Simulation summary

Q: What does PET-MAD-S 1.6 (machine-learned potential) give for cubic Mg$_2$TlAl intermetallic (space group F$\bar{4}$3m)?
A: The mean atomic volume is 22.3 Å3/atom.

Task: estimate the AM05 result for wurtzite InAs (space group P63mc).
Answer: mean atomic volume 28.4 Å3/atom
In experiments on InAs (F-43m), the volume is 27.79 Å³/atom (diffraction).

Task: estimate the PBEsol result for cubic double perovskite NiO$_6$Sr$_2$W ((111) biaxial strain, ε = -1.6%).
Answer: magnetization M 0.20 Bohr magnetons per atom

Task: estimate the LDA result for trigonal ordered In$_{0.25}$Ga$_{0.75}$Te (space group P3m1).
Answer: elastic stiffness c33 32.99 GPa and elastic stiffness c44 9.25 GPa

Task: estimate the PBE result for trigonal ZrNb$_2$N$_3$ (zirconium niobium nitride) (space group P$\bar{3}$m1) (under 4 GPa pressure).
Answer: density of states N(E) averaged over approximately E$_F$ ± 0.2 eV 0.393 states/eV per atom

Task: estimate the PET-OMat-S (machine-learned potential) result for tetragonal LaMnPb$_2$ intermetallic (space group I4/mmm) (remark: not the ground state).
Answer: arithmetic mean of the Voigt and Reuss shear moduli 24.18 GPa, E$_{Hill}$ 61.91 GPa, elastic stiffness c11 85.78 GPa, elastic stiffness c12 32.24 GPa, elastic stiffness c13 35.59 GPa and elastic stiffness c33 53.62 GPa

Q: What does PBEsol give for rock-salt BaS (space group Fm-3m)?
A: The mean atomic volume is 32.0 Å3/atom.
In the lab, it shows a volume of 32.58 Å³/atom (diffraction).

Task: estimate the PBEsol result for rhombohedral GeSc$_2$Se$_2$Te$_2$ (space group R$\bar{3}$m).
Answer: crystal density 4.943 g/cm3, avg. NN distance r$_{NN}$ 2.658 angstrom, a-axis lattice constant 3.786 angstrom, lattice parameter c 46.75 angstrom and mean distance d$_{avg}$ of the 6 nearest atoms from the Sc site 3.172 angstrom

Q: What does PBE give for orthorhombic FeCo$_2$Ni$_4$Au intermetallic (space group Pmm2) ((100) biaxial strain, ε = +2%)?
A: The magnetization M is 1.05 Bohr magnetons per atom.

Q: What does PBEsol give for monoclinic BiGeTe$_2$ (space group P2/m) (ordered P2/m structure with 67% unlike-atom pairs)?
A: The crystal density is 7.611 g/cm3 and the avg. NN distance r$_{NN}$ is 3.090 angstrom.

Task: estimate the SevenNet-l3i5 (machine-learned potential) result for trigonal S$_5$TeZn$_6$ (space group P3m1).
Answer: incompressibility 63 GPa

Task: estimate the PBE+D3(BJ) result for hexagonal ordered In$_{0.5}$Ga$_{0.5}$S (space group P$\bar{6}$m2).
Answer: E$_f$ -0.63 eV/atom

Task: estimate the PBE+U result for monoclinic BaFeCrF$_7$ (barium iron chromium fluoride) (space group C2/c).
Answer: magnetization M 0.00 Bohr magnetons per atom

Task: estimate the MEAM (force field) result for Ni2Cu5 (space group R-3m) (remark: without LO-TO splitting).
Answer: highest phonon wavenumber at q = 0 (without LO–TO splitting) 253 cm⁻¹

Task: estimate the PBE+D3(BJ) result for rhombohedral TiSn$_2$Se$_6$ (titanium tin selenide) (space group R$\bar{3}$) ((0001) biaxial strain, ε = -0.5%).
Answer: computed band gap 0.00 eV

Task: estimate the PBE+D3(BJ) result for trigonal ordered GeS$_{0.5}$Se$_{1.5}$ (space group P3m1) (at the lattice parameters of Ti$_2$SSe$_3$).
Answer: avg. NN distance r$_{NN}$ 2.490 angstrom and mean distance d$_{avg}$ of the 6 nearest atoms from the Ge site 2.498 angstrom